First-principles data

* GaB5N3P3 [P-6m2, #187], at 2 GPa: LDA CBM effective mass 0.36 m_0
* ZrTaNbN3 [Imm2, #44], +2.4% biaxial strain in the (001) plane: PET-OMAD-S (machine-learned potential) E_strained − E_unstrained 16.95 meV atom⁻¹, mean in-plane stress σ∥ (positive = tensile) 9.999 GPa
* CdS [P3_121, #152]: PET-OMAD-S (machine-learned potential) cell volume per atom 21.9 Å³/atom; vs observed: CdS (F-43m): volume 24.81 Å³/atom (diffraction)
* Pb2HfGeN4 [Cm], +2% uniaxial strain along [100]: HSE06@PBE computed Eg (direct) 3.116 eV
* TaNb4N5 [Cm, #8], -2% uniaxial strain along [001]: r²SCAN distance from nitrogen to the furthest atom in its first coordination sphere 2.245 Å, average transverse strain 0.449 %
* MgLa2O4 [I4/mmm, #139], +1.6% biaxial strain in the (001) plane: GGA-PBEsol cell volume per atom 13.6 Å³/atom
* α-quartz GeO2 [P3221]: LDA cell volume per atom 12.9 Å³/atom; vs observed: volume 13.53 Å³/atom (diffraction)
* Fe2SeTe [P4mm, #99], -3.6% biaxial strain in the (001) plane: LDA net spin moment 0.90 μ_B/atom